Computed values

Crystal  Space group  Case  Theory  Remark  Result  experiment
wurtzite cadmium telluride  -  (11-20) surface plane, 13.8 Å film  optB88-vdW  -  ionization potential 5.48 eV  CdTe (phase not stated): ionisation energy = 5.78 eV (photothreshold)
V6GeSi  Pm-3  -  PBE  doubtful  density of states within about 0.4 eV of the Fermi level 1.142 states/eV per atom  -
F<sub>2</sub>Fe<sub>2</sub>O<sub>8</sub>STe  No. 5  neutral interstitial oxygen, 28-atom cell, from the pure elements  r2SCAN  doubtful: it includes the strain energy of another functional's geometry  formation energy 2.04 eV  -
CrFe<sub>2</sub>NiTi<sub>4</sub>  No. 160  -  r2SCAN+rVV10  -  density of states within about 0.2 eV of the Fermi level 0.547 states/eV per atom  -
ZrSnS4  P2/m  sheet, 3 layers  HSE06  -  ionization potential 7.23 eV  -
Pt2Mo-type VNi2  Immm  (100) surface, 6.3 Å film  MEAM (force field)  -  surface energy 2.41 J/m2  -
alpha-gallium telluride  -  -  PBE+D3(BJ)  -  volume 29.5 Å³/atom  volume = 29.94 Å³/atom (diffraction)
TiMoSi  Ima2  Ge substituting for Si, 1 in 8  LDA  doubtful: it includes the strain energy of another functional's geometry  substitution energy 0.70 eV  -